DFT results

r2SCAN+rVV10 run on Co9 Cu1 [Amm2] finished: net magnetic moment μ = 1.6 μB/atom
PBEsol run on NaLiMn2O4 [P2], -3% uniaxial strain along [001], other dimensions held finished: net magnetic moment μ = 0.0 μB/atom
PW91 run on As1 Eu1 N1 Sn1 [P3m1] finished: net magnetic moment μ = 1.8 μB/atom
PBEsol run on L10 NiPt [P4/mmm] finished: net magnetic moment μ = 0.5 μB/atom; vs measured: Ni0.5Pt0.5 (alloy, Fm-3m): saturation moment per atom 0.22 μB (average moment per atom)
PBEsol run on BaMnSb2 [I4/mmm], at 2 GPa finished: net magnetic moment μ = 0.0 μB/atom
optB88-vdW run on Cd1 Mn2 O6 Si1 [P-3m1] (remark: not the ground state) finished: net magnetic moment μ = 0.8 μB/atom
r2SCAN run on F9 Fe2 K3 Mg1 [Cmmm] finished: net magnetic moment μ = 0.0 μB/atom
RPBE run on rhombohedral BiFeO₃ [R3c] (remark: not the ground state) finished: net magnetic moment μ = 0.8 μB/atom; vs measured: BiFeO3 (perovskite): saturation moment per atom 0.01 μB (in a saturating field, 5 K, weak ferromagnetism of canted antiferromagnet, epitaxial film, SQUID magnetometry)
vdW-DF-cx run on HfV [Pm-3m] (remark: not the ground state) finished: net magnetic moment μ = 1.0 μB/atom
PBE run on Co1 Mn1 Te2 [P-3m1] (remark: doubtful) finished: net magnetic moment μ = 1.3 μB/atom
LDA run on Fe [I4/mmm], -0.8% uniaxial strain parallel to [100] finished: net magnetic moment μ = 0.0 μB/atom; vs measured: Fe (bct, I4/mmm): saturation moment per atom 2.2 μB (40 K, 0.8 nm film on MgO(001), Au capped, polarised neutron reflection)
PBE run on Cr3 Fe3 Sn2 [P-6m2], -2% uniaxial strain parallel to [0001] finished: net magnetic moment μ = 0.9 μB/atom
AM05+U run on MnAl2Te4 [Fmm2], -2.4% biaxial strain in the (001) plane finished: net magnetic moment μ = 0.0 μB/atom
PBE run on Cu2FeSe3 [P-6m2] (remark: not the ground state) finished: net magnetic moment μ = 0.5 μB/atom
PBE run on Sr2ZrRuO6 [P4/mmm], at 8 GPa (remark: doubtful) finished: net magnetic moment μ = 0.1 μB/atom
PBE run on Bi1 Mn1 Rb1 [P4/nmm] finished: net magnetic moment μ = 0.0 μB/atom